First-principles data

r²SCAN gives SnSiGe2 (Pm) a lattice constant a of 6.784 Å, a lattice constant b of 4.105 Å, a lattice constant c of 7.133 Å, a density of 4.883 g/cm³, a mean distance to the nearest neighbour of 2.460 Å and a β of the conventional cell of 90.02 °.
PBEsol gives Al4Sb3N (P-43m) a volume of 23.2 Å³/atom.
In experiments on ZrO2 (Fm-3m), the band gap is 6.1 eV (cubic, direct). HSEsol predicts that cubic ZrO2 (Fm-3m) has a computed band gap of 4.97 eV.
LDA predicts that antimony at the germanium position (SbGe) in GeSi2N4 (P21/m) (1 in 4) (remark: doubtful: it includes the strain energy of another functional's geometry) has a substitution energy of 4.13 eV.
r²SCAN gives Co substituting for V in C15 ZrV2 (Fd-3m) (1 in 16) a density of states within about 0.4 eV of the Fermi level of 1.448 states/eV per atom.
PBEsol gives the platinum palladium telluride PtPdTe4 (P21/c) (remark: without LO-TO splitting) a top optical phonon of 163 cm-1.
r²SCAN gives a freestanding sheet of tungsten molybdenum telluride WMoTe4 (Pmn21) (1 layer) (remark: doubtful: it includes the strain energy of another functional's geometry) an energy of formation of -0.18 eV/atom.
optB86b-vdW gives B2CTe (R3m) a density of states within about 0.2 eV of the Fermi level of 0.218 states/eV per atom and a mean Fermi velocity of 7.071 10⁵ m/s.
LDA predicts that a freestanding sheet of bismuth selenide Bi3Se4 (R-3m) (2 layers) has a density of states within about 0.2 eV of the Fermi level of 0.373 states/eV per atom.
PBEsol predicts that a freestanding sheet of tin sulfide SnS2 has a mean in-plane Young's modulus of the sheet of 70.22 N/m.
r²SCAN gives a (110)-oriented surface of yttrium scandium indium nitride YScInN3 (I4mm) (9.4 Å film) an electron affinity of 2.57 eV.
HSE06 gives In3AlP3As (Pm) a computed widest gap near the Fermi level of 1.701 eV and a computed gap between filled and empty levels of 1.701 eV.
r²SCAN gives a (11-20)-oriented surface of BaAu2 intermetallic (P6/mmm) (4.8 Å film) a work function of 3.81 eV.
PBE predicts that nitrogen at the oxygen position (NO) (site 1 of 9) in barium strontium titanium oxide Ba2SrTi3O9 (Pm) (11.1% N) has a lattice constant a of 3.971 Å, a lattice constant b of 3.922 Å, a lattice constant c of 13.08 Å, a mean distance from the doped site to its nearest neighbour of 2.021 Å and a change in volume per atom of 3.822 %.
PBE predicts that a (0001) slab of ScCd3 intermetallic (about 7 Å thick) has a work function of 3.99 eV.
In the lab, bulk NbYO4 (C2/c) shows a band gap of 4.1 eV (powder, absorption edge and luminescence excitation). PBE predicts that the M-NbYO4(110) surface (4.8 Å film) has a computed smallest direct gap of 3.901 eV.
Experimentally, SiO2 (amorphous) has an electron affinity of 0.9 eV (298 K). HSE06@PBE gives a (110)-oriented surface of orthorhombic tridymite (SiO2) (C2221) (4.3 Å film) an electron affinity of 2.32 eV.
r²SCAN+rVV10 gives Ti4Nb3Al9 intermetallic (P4/mmm) a density of states within about 0.4 eV of the Fermi level of 0.577 states/eV per atom.
PBEsol gives the (001) surface of SnGeO4 (P21/c) (10.2 Å film) a mean distance to the nearest neighbour of 1.880 Å, a distance between the film's outermost nuclei of 9.369 Å and a shortest distance between two atoms of 1.770 Å.
LDA predicts that tantalum at the molybdenum position (TaMo) in niobium tungsten molybdenum sulfide Nb2WMoS8 (Pmm2) (1 in 4) (remark: doubtful) has a density of states within about 0.4 eV of the Fermi level of 0.464 states/eV per atom.
MACE-MPA-0 (machine-learned potential) predicts that a neutral copper-site vacancy (VCu) (next to 12 Cu) in copper germanide Cu3Ge (P-6m2) (36-atom cell, Cu-rich) has a defect formation energy of 1.26 eV.
HSE06@PBE gives Sn2GeSeTe2 (P3m1) (remark: doubtful: the step to a band edge, which was taken from another method's bands, may not hold here) a computed band gap of 0.15 eV.
PBE predicts that the barium lead titanium oxide BaPbTi2O6 (I4mm) (remark: doubtful: it includes the strain energy of another functional's geometry) has an energy of mixing from PbTiO3 and BaTiO3 in the P4mm structure of 2.130 meV/atom.
LDA gives a freestanding sheet of copper tin oxide CuSnO2 (P4mm) (1 layer) (remark: doubtful) a cleavage energy of 0.43 J/m2.